formula, space group, system, method, remark, result, lab value
AlGaB₂Sb₄, No. 25, +2% biaxial strain in the (001) plane, DFT (PBEsol), -, softest optical mode frequency at q = 0 (negative if unstable) 64.80 cm⁻¹, -
SrCu2P, I-4m2, -, SCAN+rVV10, -, density of states within about 0.2 eV of the Fermi energy 0.458 states/eV per atom; Fermi velocity averaged over the Fermi surface 4.054 10⁵ m/s, -
alpha-Sn, -, +0.5% biaxial strain in the (110) plane, PET-OMat-S (machine-learned potential), -, volume 37.1 Å³/atom, unstrained Sn (Fd-3m): volume = 34.19 Å³/atom (diffraction)
chalcopyrite CdSiP₂, -, +0.5% uniaxial strain along [100], r2SCAN meta-GGA, -, volume 21.3 Å³/atom, -
Sr2AuCuAs2, P-6m2, -, HSE06 hybrid DFT, -, C44 31.95 GPa; Poisson's ratio (Hill) 0.234; vL (polycrystal) 4.042 km/s; transverse wave speed cT in a polycrystalline solid 2.381 km/s; θD from the mean sound velocity 272.9 K, -
Au₂CuAg₂Sn intermetallic, No. 160, -, HSE06 hybrid DFT, doubtful: this method may have relaxed the cell to another structure than the given one, formation energy per atom 0.07 eV/atom, -
SiBr3, R-3, at 1 GPa, HSE06+D3, -, unit-cell edge length a 6.498 Å; unit-cell edge length c 21.08 Å; volumetric mass density 3.462 g/cm3; ⟨dNN⟩ 2.193 Å; shortest Br–neighbor distance in the first coordination shell 2.193 Å; largest Br–ligand distance in the first coordination shell 2.193 Å, -
bcc Li, -, "+2.4% uniaxial strain along [001], other dimensions held", OFR2, -, "density of states within about 0.2 eV of the Fermi energy 0.473 states/eV per atom; Fermi velocity averaged over the Fermi surface 8.519 10⁵ m/s; Drude ħω_p (rms average over x, y and z) 6.771 eV; ab-plane unscreened plasma frequency 6.783 eV; ωp ∥ c 6.746 eV; ρ × λ (directional average) 9.425 10⁻¹⁶ Ω m²", "unstrained Li (Im-3m): plasma energy = 6.4 eV (by fitting optical data), plasma energy = 6.4 eV (Drude fit to optical data)"
SiC, Pnnm, at 9 GPa, HLE16, -, computed minimum vertical band gap 2.605 eV, "SiC (3C, F-43m) at ambient pressure: smallest direct gap = 6.0 eV (298 K)"
KCs₂SbF₆, No. 225, -, DFT (PBEsol), -, computed minimum vertical band gap 4.183 eV, -
potassium silver titanium fluoride KAgTiF₆, No. 149, on the lattice of KAgZrF6, mTASK, -, computed VBM–CBM gap 3.70 eV, -
Cu₄Sn intermetallic, No. 87, -1.6% biaxial strain in the (001) plane, PET-MAD-S 1.6 (machine-learned potential), without LO-TO splitting, highest-frequency Γ mode without LO–TO splitting 209 cm⁻¹, -